Compound  Symmetry  System  measured  Theory  Remark  Result
orthorhombic MoTi3N2  Imm2  -  -  MACE-MPA-0 (machine-learned potential)  without LO-TO splitting  top optical phonon 566 cm⁻¹
tetragonal InHg2  I4/mmm  (100) slab, 7.3 Å film  -  GGA-PBEsol  -  surface energy 0.44 J/m²
CdZn4S5  I-4m2  -  -  PET-OMAD-S (machine-learned potential)  -  volume 20.2 Å³ per atom
trigonal Ti4BNS2  P-3m1  O at the N position (O_N), 1 in 4  -  MACE-MPA-0 (machine-learned potential)  -  substitution energy -1.15 eV
monoclinic Al2GaInO6  Cm  -  -  GGA-PBE  doubtful: the cell and its end members may not have kept one structure  energy of mixing from GaAlO3 and InAlO3 in the Cm structure -25.11 meV/atom
MgHgZn2S4  P3m1  -  -  HSE  -  theoretical widest gap near the Fermi level 2.094 eV; theoretical gap between filled and empty levels 2.094 eV
rhombohedral Zn2HgCd2S5  R3m  Cu at the Zn position (Cu_Zn) (site 2 of 2), 1 in 8  -  r²SCAN+D3(BJ)  doubtful: it includes the strain energy of another functional's geometry  substitution energy 1.96 eV
hexagonal BN  P-6m2  isolated sheet, 4 layers  BN (P-6m2): optical gap 5.83 eV (film, 1 layer, UV-vis absorption)  HSE06@PBE  -  theoretical band gap 5.68 eV
beta-AlCo  -  (110) slab, 9.9 Å film  bulk AlCo (Pm-3m): band gap 0 eV (metallic, no gap)  r²SCAN  -  theoretical band gap 0.00 eV
rhombohedral SnTi3O8  R-3  -  -  r²SCAN  doubtful: it includes the strain energy of another functional's geometry  energy of formation -2.81 eV per atom
monoclinic SnZrSSe3  Cm  isolated sheet, 2 layers  -  HSE06@PBE  -  theoretical smallest direct gap 1.813 eV
fcc La  Fm-3m  Li substituting for La, 1 in 27  -  PET-OMAD-S (machine-learned potential)  -  substitution energy -0.21 eV
orthorhombic Ti2ZrN3  Immm  (010) slab, 6.5 Å film  -  PET-OMat-S (machine-learned potential)  -  surface energy 1.10 J/m²
cubic Cs3TeF  Pm-3m  -  -  r²SCAN+D4  -  theoretical band gap 2.82 eV
cubic BiAgCs2F6  Fm-3m  neutral Cs vacancy defect (v_Cs), 30-atom cell, from the pure elements  -  GGA-PBEsol  -  defect formation energy 3.87 eV
Sc2InAlN4  R-3m  (11-20) surface, 6.3 Å film  -  r²SCAN  -  theoretical smallest direct gap 0.993 eV
corundum-type Lu2S3  -  (0001) slab, 9.0 Å film  bulk Lu2S3 (R-3c): band gap 3.2 eV  DFT-LDA  -  theoretical band gap 2.34 eV
hcp In  -  Cd at a substitutional site (Cd_In), 6.25% Cd  -  r²SCAN  -  lattice constant a 3.362 Å; lattice constant c 5.430 Å; mean distance from the doped site to its 12 nearest neighbours 3.310 Å; change in volume per atom -1.108 %
triclinic SnCuF6  P-1  neutral Cu vacancy defect (v_Cu), 32-atom cell  -  r²SCAN  -  net spin moment of the cell 5 μB; largest spin moment on one atom 1.158 μB
triclinic Ga2In2PSb2As  P1  -  -  revPBE+D3(BJ)  doubtful: it includes the strain energy of another functional's geometry  energy of mixing from In2Ga2PAs3 and In2Ga2PSb3 in the C2 structure 2.674 meV/atom
cubic GaInPt  F-43m  -  -  PET-OMat-S (machine-learned potential)  -  longitudinal speed of sound in a polycrystal 3.336 km/s; transverse speed of sound in a polycrystal 1.448 km/s; elastic Debye temperature 177.7 K
trigonal Mo4S3Se5  P3m1  P at the S position (P_S) (site 1 of 3), 11.1% P  -  PBE+D3(BJ)  -  lattice constant a 3.234 Å; lattice constant c 24.67 Å; mean distance from the doped site to its 3 nearest neighbours 2.437 Å; change in volume per atom -0.802 %
hexagonal MoTiS4  P-6m2  P at the S position (P_S) (next to 3 Ti), 1 in 16  -  DFT-LDA  -  density of states within about 0.4 eV of the Fermi level 0.279 states/eV per atom
rhombohedral AlGaP2  R3m  -  -  GGA-PBEsol  -  lattice constant a 3.839 Å; lattice constant c 19.33 Å
Si3Ge3N8  R-3m  -  -  SevenNet-0 (machine-learned potential)  -  energy of formation -0.42 eV per atom
tetragonal Cu4SbAs  P4mm  -  -  optB88-vdW  -  density of states within about 0.4 eV of the Fermi level 0.312 states/eV per atom
tetragonal Sc2Ga2PN3  I4/mmm  -  -  WC  doubtful: it includes the strain energy of another functional's geometry  energy of formation -0.95 eV per atom
BaBiO2Cl  Cmcm  (100) surface, 8.7 Å film  -  GGA-PBE  doubtful: it includes the strain energy of another functional's geometry  surface energy 0.96 J/m²
Hf2ZrS2Se4  Cm  Br substituting for S, 1 in 6  -  r²SCAN+rVV10  doubtful  substitution energy 0.23 eV
monoclinic Al6Sb4AsP  P2  Sn at the Sb position (Sn_Sb) (site 1 of 2), 1 in 8  -  GGA-PBE  doubtful  net spin moment of the cell 0.163 μB; largest spin moment on one atom 0.036 μB
monoclinic GaIn2Sb2As  Cm  (010) slab, 9.0 Å film  -  r²SCAN  doubtful: it includes the strain energy of another functional's geometry  surface energy 0.48 J/m²
Zn2SeTe  R3m  -  -  PET-OMat-S+D3(BJ) (machine-learned potential)  -  volume 25.4 Å³ per atom